Simulation summary

Crystal & Space group & System & experimental value & Theory & Remark & Average volume per atom [Å³/atom] \\
\hline
BC8 Si & - & - & volume 18.26 Å³/atom (diffraction) & LC-ωPBE & - & 18 \\
fergusonite LuNbO4 & C2/c & +2% uniaxial strain along [010] & - & HSE12s+SOC & - & 12 \\
Mg2HgZnS4 & R3m & - & - & PET-OMat-S (machine-learned potential) & - & 23 \\
ZnI2 & R-3m & - & - & rVV10 & - & 33 \\
NiRu2HfGe2 & P-4m2 & - & - & MACE-MPA-0 (machine-learned potential) & - & 15 \\
Zr3Ba4S10 & I4/mmm & uniaxially strained by -1.5% along [110] & - & DFT-PBEsol & - & 25 \\
Sc2MnAuC & P4/mmm & - & - & DFT-r2SCAN & not the ground state; doubtful & 16 \\
NpO2F2 & R-3m & uniaxially strained by +2% along [11-20] & - & rVV10 & - & 16 \\
Nb5TaN6 & Amm2 & - & - & PET-OMat-S (machine-learned potential) & - & 11 \\
CsKH2Cl4 & I422 & - & - & DFT-PBEsol & - & 27 \\
CoNaCs2C6N6 & Fm-3m & +1.2% (001) biaxial strain & - & DFT-r2SCAN & - & 20 \\
Pb6SnO8 & Fm-3m & - & - & DFT (LDA) & - & 17 \\